Simulation summary

[PBEsol] (11-20) rhombohedral BaMgC2O6 surface (R-3m, No. 166), 10.1 Å film: surface energy = 0.8 J/m²
[BLYP] tetragonal RuCuAl2 (P4/mmm, No. 123) (remark: doubtful: it includes the strain energy of another functional's geometry): formation energy = -0.5 eV per atom
[r2SCAN] rhombohedral Cd4Te3Se (R3m, No. 160), under -3% of biaxial strain in the (111) plane: calculated widest gap near the Fermi level = 1.085 eV, calculated gap between filled and empty levels = 1.085 eV
[MS2] (110) MgO surface, 9.0 Å film: electron affinity = 2.5 eV [experiment: MgO (Fm-3m): electron affinity 1.2 eV]
[PBE] (010) monoclinic CoFe surface (P21/m, No. 11), 6.0 Å film: work function = 4.8 eV
[PBE+D3(BJ)] monoclinic WMo2S3Se3 (Cm, No. 8), two-dimensional crystal, 1 layer: hole mass (harmonic mean over directions) = 0.582 m_e
[PBE] A15 V3Al, substitutional gallium on the aluminum site (Ga_Al), 25% Ga: largest spin moment on one atom = 0.154 μB
[LDA] W2MoSiGe5 (C2): formation energy = -0.1 eV per atom
[PBE] (001) monoclinic PtPdTe4 surface (P21/c, No. 14), 10.0 Å film: calculated band gap = 0.0 eV
[r2SCAN+D4] monoclinic Cd2MgHgS2Te2 (Cm, No. 8) (remark: doubtful: it includes the strain energy of another functional's geometry): energy of mixing from CdHgSTe and CdMgSTe in the P3m1 structure = -12.00 meV/atom
[PBEsol] SnSiO4 (Cmmm): lattice constant a = 6.276 Å, lattice constant b = 6.438 Å, lattice constant c = 2.956 Å, density = 5.861 g/cm³, mean distance to the nearest neighbour = 1.839 Å, mean distance from Si to its 6 nearest neighbours = 1.831 Å
[PBEsol] rhombohedral LuYO2F2 (R3m, No. 160), substitutional sulfur on the fluorine site (S_F) (next to 3 F, 1 Lu, 3 O and 3 Y), 1 in 8: lattice constant a = 3.699 Å, lattice constant c = 21.29 Å, mean distance from the doped site to its 10 nearest neighbours = 2.867 Å, change in volume per atom = 11.37 %
[PBEsol] monoclinic Zr6CN5 (P2/m, No. 10), neutral nitrogen self-interstitial (N_i), 24-atom cell: density of states within about 0.4 eV of the Fermi level = 0.264 states/eV per atom
[r2SCAN] cubic C (Fd-3m, No. 227): shear modulus (Hill average) = 547.5 GPa, Young's modulus (Hill average) = 1169 GPa, elastic constant C11 = 1108 GPa, elastic constant C12 = 121.7 GPa, elastic constant C44 = 586.9 GPa, Poisson's ratio (Hill average) = 0.068 [experiment: shear modulus 534 GPa, Young's modulus 1200 GPa (diamond, 298 K), C11 1079 GPa (single crystal, 300 K), C12 124 GPa (cubic, single crystal), C44 576 GPa (diamond, 300 K), Poisson's ratio 0.07 (diamond, indenter)]
[PBE] (110) cubic InTe surface (Fm-3m, No. 225), 20.0 Å film: density of states within about 0.2 eV of the Fermi level = 0.522 states/eV per atom
[PBE] Pd3Au2CuSn6 (P-3m1): formation energy = -0.3 eV per atom